Calculated properties

SevenNet-l3i5 (machine-learned potential) predicts that Cs (Im-3m) (+1.5% biaxial strain in the (111) plane) (remark: doubtful: the result may have an error that comes from the set-up or the analysis) has an elastic strain energy of 0.000 meV atom⁻¹ and a ⟨σ_∥⟩ (tension positive) of 0.000 GPa.
DFT (PBEsol) predicts that NbZr2Te6 (C2/m) has a Zr-site bond length averaged over the 6 nearest neighbours of 2.866 Å.
DFT-LDA predicts that Y2HfNb (Pmm2) has a density of states within about 0.2 eV of the Fermi energy of 1.234 states/eV per atom and a mean Fermi velocity ⟨v_F⟩ of 2.522 10⁵ m/s.
DFT-LDA gives h-MgO (P63/mmc) an atomic volume of 10.7 A^3/atom. In experiments on MgO (Fm-3m), the volume is 9.35 Å³/atom (300 K, diffraction).
DFT (PBE) predicts that Sr2ZrSnO6 (C2/m) (-0.75% (001) biaxial strain) has an elastic strain energy of 1.481 meV atom⁻¹ and a ⟨σ_∥⟩ (tension positive) of -1.975 GPa.
DFT (PBEsol) gives CsCl-type TiFe a mean Fermi velocity ⟨v_F⟩ of 4.219 10⁵ m/s.
PET-OMAD-S+D3(BJ) (machine-learned potential) predicts that ZrPCl (P3m1) (-1.2% (0001) biaxial strain) has a lowest zone-center optical phonon frequency (negative if imaginary) of 147.5 1/cm.
DFT (PBE) predicts that La2ScAlO6 (R-3) (-0.8% (0001) biaxial strain) has a unit cell dimension a of 5.572 Å, a length of lattice vector c of 13.61 Å, a mass per unit volume of 6.066 g/cc, an average nearest-neighbor distance ⟨d_NN⟩ of 2.039 Å, a minimum first-shell coordination distance d_min of O of 1.927 Å and a d_max from O to its first coordination shell of 2.082 Å.
rVV10 predicts that MoSnS3Se (P3m1) has a formation energy of -0.45 eV atom⁻¹.
MACE-MPA-0 (machine-learned potential) predicts that ZrVCN (P4/mmm) has a G_Hill of 147.2 GPa, an E_Hill of 372.9 GPa, a c11 of 462.9 GPa, a c12 of 213.9 GPa, a c13 of 130.0 GPa and a c33 of 522.1 GPa.
DFT (PBEsol) gives NaBiZr2O6 (R3) (+2% (10-10) biaxial strain) (remark: without LO-TO splitting) a top zone-centre optical mode of 749 1/cm.
DFT (PBEsol) gives InAl3As2P2 (C2) (remark: doubtful) a CBM effective mass of 0.34 m_0.
PET-OMat-S (machine-learned potential) gives CsCl-type TiRh a formation energy of -0.72 eV atom⁻¹. When TiRh (phase not stated) is measured, the formation enthalpy is -143 kJ/mol (calorimetry at 1400 K, high-temperature mixing calorimetry).
PET-OMat-S (machine-learned potential) predicts that TiCoCuAg (P4mm) has a lowest zone-center optical phonon frequency (negative if imaginary) of 120.8 1/cm.
PBE+D3(BJ) predicts that CuGaCl4 (P2/m) has an atomic volume of 21.0 A^3/atom. Experiment gives CuGaCl4 (P-42c) a volume of 24.90 Å³/atom (288 K, diffraction).
DFT (PBE) gives ScAlIn2N4 (P2/m) (+2% (001) biaxial strain) (remark: doubtful) an ε_∞ (isotropic average) of 9.329.
DFT (PBE) predicts that Li3SnC2 (Imm2) has an atomic volume of 17.4 A^3/atom.
DFT (PBE) predicts that Al2SbAs (R3m) has a hole effective mass (harmonic mean over directions) of 0.179 m_0, a G_Hill of 33.06 GPa, an E_Hill of 82.91 GPa, a c11 of 104.7 GPa and a c12 of 33.30 GPa.
DFT (PBEsol) gives tetragonal ZrO2 (pressurized to 5 GPa) a theoretical E_g (direct) of 4.134 eV. In experiments on ZrO2 (tetragonal, P42/nmc), the smallest direct gap is 5.87 eV (film, nanostructure, 5 nm layers in Al2O3 nanolaminate, Al2O3 absorption subtracted, optical transmission and reflection).
DFT (PBE) gives MnFeAs (P4/nmm) (+3% uniaxial strain along [110], other dimensions held) an average nearest-neighbor distance ⟨d_NN⟩ of 2.420 Å, a minimum first-shell coordination distance d_min of Mn of 2.513 Å and a d_max from Mn to its first coordination shell of 2.750 Å.
DFT (PBEsol) predicts that In4PAsSb2 (Cm) (remark: doubtful) has a density of states within about 0.2 eV of the Fermi energy of 0.038 states/eV per atom.
DFT (r2SCAN) predicts that Ruddlesden–Popper Na2La2Ti3O10 has a CBM effective mass of 0.63 m_0.
optB88-vdW predicts that simple cubic As (remark: doubtful) has a density of states within about 0.2 eV of the Fermi energy of 0.449 states/eV per atom.
DFT (PBE) gives E-phase TiNiSi ([010] axis strained uniaxially by -3%) an atomic volume of 13.1 A^3/atom. In experiments on unstrained TiNiSi (Pnma), the volume is 13.19 Å³/atom (diffraction).